First-principles data

compound  space group  system  functional  remark  result  observed
NaCuH2S2  Pm  -  DFT (PBEsol)  -  hole mass (harmonic mean over directions) 0.581 m_e  -
Rh2In3  P-3m1  -  vdW-DF-cx  -  computed band gap 0.00 eV  -
ScBr2I  C2/m  -  DFT-LDA  doubtful  mean electron mass 1.34 electron masses  -
WOBr4 (tungsten oxytetrabromide)  I4  ε_biax = -0.75% in the (001) plane  DFT-LDA  doubtful  volume 23.2 Å³ per atom  -
Ca2Co2O5  Cc  -  PBE+U  -  energy of formation -2.23 eV per atom  -
In5GaSe8  I-4  -  DFT (r2SCAN)  -  density of states within about 0.4 eV of the Fermi level 0.257 states/eV per atom  -
W3Si2  P4/mbm  -  r²SCAN+SOC  -  volume 14.3 Å³ per atom  -
MgNb2O6 (magnesium niobate)  P-31m  same cell size and shape as MgV2O6  hybrid DFT (HSE06)  -  computed band gap 4.65 eV  unstrained MgNb2O6 (Pbcn): optical gap = 4.2 eV (single crystal, 15 K, optical absorption edge)
Mo3Au5  Cmmm  -  PET-OMat-S (machine-learned potential)  -  volume 17.1 Å³ per atom  -
SrCu3O4  P4/mmm  -  DFT (PBEsol)  -  computed band gap 0.00 eV  -
SrFeBi2O6  R3  +3% [0001] uniaxial strain, lateral dimensions fixed  DFT (r2SCAN)  -  mean distance to the nearest neighbour 2.156 Å; shortest distance from Bi to its first shell of neighbours 2.225 Å; longest distance from Bi to its first shell of neighbours 2.433 Å  -
Hg2Cd3Se4Te  Imm2  -  hybrid DFT (HSE06)  -  computed smallest direct gap 0.555 eV  -